RhSn (Pnma)
functional: PBEsol
V/N: 18.3 Å3/atom
lab value: RhSn (P213): volume 16.92 Å³/atom (diffraction)

Sr₄Hf₃TiO₁₁ (Pm)
functional: MACE-MPA-0 (machine-learned potential)
V/N: 14.4 Å3/atom

TiSn2Pt2S10 (P3m1)
functional: rev-vdW-DF2
V/N: 20.3 Å3/atom

ZrVI₆ (P3̄1m)
functional: rev-vdW-DF2
V/N: 36.7 Å3/atom